{"compound": "Zr8In4GaSn3", "space_group": "I4/mmm", "method": "vdW-DF3-opt2", "remark": "doubtful", "density of states within about 0.4 eV of the Fermi level [states/eV per atom]": 0.621}
{"compound": "cubic Ga2 Ir1 Ru1", "space_group": "Fm-3m", "method": "GGA-PBEsol", "calculated band gap [eV]": 0.00}
{"compound": "rhombohedral Cu1 La1 O3", "space_group": "R-3c", "method": "PET-MAD-S 1.6 (machine-learned potential)", "volume [Å³ per atom]": 11.4, "lab value": "volume = 11.54 Å³/atom (diffraction)"}
{"compound": "montroydite (HgO)", "system": "+0.75% strain applied along the [100] axis", "method": "HSE06@PBE", "calculated band gap [eV]": 2.12, "lab value": "unstrained HgO (Pnma): band gap = 2.19 eV (photoconductivity)"}
{"compound": "rhombohedral Ag1 In1 Mg2 Sc4", "space_group": "R-3m", "method": "r²SCAN", "density [g/cm³]": 4.280, "mean distance to the nearest neighbour [Å]": 3.003, "lattice constant a [Å]": 4.987, "lattice constant c [Å]": 24.38, "mean distance from the Mg site to its 14 nearest neighbours [Å]": 3.255}
{"compound": "tetragonal Co3 Cu6 Ni2 Rh1", "space_group": "I4/mmm", "method": "mBEEF", "density of states within about 0.4 eV of the Fermi level [states/eV per atom]": 0.724, "spin polarisation near the Fermi level [%]": -56.90, "largest spin moment on one atom [μB]": 2.136}
{"compound": "marcasite FeS2", "space_group": "Pnnm", "method": "GGA-PBEsol", "calculated band gap [eV]": 0.91}
{"compound": "CO2", "space_group": "P42/mnm", "system": "at 1 GPa", "method": "TASK", "remark": "doubtful", "hole mass (harmonic mean over directions) [m_e]": 2.869}
{"compound": "monoclinic As3 Ga4 Sb1", "space_group": "Cm", "system": "+1.5% strain applied along the [001] axis", "method": "r²SCAN", "volume [Å³ per atom]": 24.4}
{"compound": "orthorhombic Ge1 Hf2 O8 Ti1", "space_group": "Cmmm", "method": "GGA-PBEsol", "bulk modulus [GPa]": 229}
{"compound": "MnNi5", "space_group": "P-62m", "system": "-1.5% biaxial strain in the (0001) plane", "method": "GGA-PBEsol", "magnetic moment [μB per atom]": 0.91}
{"compound": "SmSF", "space_group": "P4/nmm", "system": "at 4 GPa", "method": "r²SCAN", "magnetic moment [μB per atom]": 1.67}
{"compound": "PtZn2Al", "space_group": "P63/mmc", "method": "PET-OMat-S (machine-learned potential)", "volume [Å³ per atom]": 15.9}
{"compound": "tetragonal Ba1 Na2 Se4 Si1", "space_group": "I-42m", "method": "GGA-PBEsol", "remark": "without LO-TO splitting", "highest zone-center phonon [cm⁻¹]": 403}
{"compound": "orthorhombic As4 Ba3 Bi1", "space_group": "Immm", "system": "+2.25% [001] uniaxial strain, lateral dimensions fixed", "method": "r²SCAN", "energy relative to the unstrained cell [meV/atom]": 3.403, "uniaxial stress, positive in tension [GPa]": 1.444}
{"compound": "orthorhombic B4 Mn1", "space_group": "Pnnm", "system": "+1% biaxial strain parallel to (100)", "method": "MS0", "magnetic moment [μB per atom]": 0.13}